Simulation summary

Q: What does non-SCC DFTB (tight binding) give for silicon dioxide (SiO2) (space group P1) ((001) biaxial strain, ε∥ = +1%, ε⊥ = 0)?
A: The strain energy Es is 1.462 meV per atom and the mean in-plane stress σ∥ (positive = tensile) is 1.447 GPa.

Q: What does r2SCAN+D3(BJ) give for Se8 Sn3 Ti1 (space group C2/m) ((100) in-plane biaxial strain of +2%)?
A: The calculated band gap Eg is 0.00 eV.

Task: estimate the LDA result for Co1 Cu1 In1 (space group P3m1) ((0001) biaxial strain, ε∥ = +1%, ε⊥ = 0).
Answer: mean nearest-neighbor separation 2.539 Å, smallest first-neighbour distance of cobalt 2.555 Å and longest Co–X distance (X = first-shell neighbor) 3.025 Å

Task: estimate the SevenNet-l3i5 (machine-learned potential) result for Au3 Cu5 O4 (space group C2) (remark: without LO-TO splitting).
Answer: highest optical phonon frequency at Γ 621 cm⁻¹

Q: What does PET-OMat-S (machine-learned potential) give for Re3MoO12 (space group Cmmm)?
A: The volume per atom is 13.7 A^3/atom.

Task: estimate the PBE result for Mo1 Ti1 (space group Cmmm) (under uniaxial strain of +3% in the [001] direction).
Answer: volume per atom 16.1 A^3/atom

Q: What does LDA give for SbAlO3 (space group P4mm) (at 2 GPa)?
A: The volume per atom is 10.9 A^3/atom.

Task: estimate the B3LYP result for Al3 N4 Sc1 (space group Cm).
Answer: calculated band gap Eg 5.59 eV

Task: estimate the PBEsol result for Al1 As6 Ga5 (space group P3m1).
Answer: calculated band gap Eg 0.54 eV

Q: What does PW91 give for Ta3Hf2C5 (space group C2/m)?
A: The density of states within about 0.2 eV of the Fermi energy is 0.269 states/eV per atom.

Task: estimate the MACE-MPA-0 (machine-learned potential) result for indium(II) selenide (InSe) (space group Pnnm).
Answer: E_form -0.48 eV/atom
Experiment gives InSe (rhombohedral, R3m) a formation enthalpy of -118 kJ/mol (298 K).

Q: What does WC give for MnPtNi2 (space group Pmmm) (remark: not the ground state)?
A: The magnetization M is 0.95 μ_B/atom.

Task: estimate the HSE06 result for Bi1 Nb1 O6 Sr2 (space group Pmm2).
Answer: calculated minimum direct energy gap 2.976 eV

Q: What does r2SCAN give for manganese monosulfide (MnS) (space group I-4m2)?
A: The directional harmonic mean hole mass ⟨1/mh*⟩⁻¹ is 1.374 m₀ and the largest atomic spin magnetic moment is 4.128 Bohr magnetons.
As measured, MnS (Fm-3m) has an ordered moment of 4.54 μB (for Mn, at 4.2 K, by neutron diffraction).

Q: What does PBE give for Hf1 O8 Zr3 (space group P-4m2) (under uniaxial strain of -1.6% in the [001] direction)?
A: The volume per atom is 11.3 A^3/atom.

Task: estimate the PBE result for F1 P1 Sn1 Zn1 (space group P4/mmm).
Answer: incompressibility 47 GPa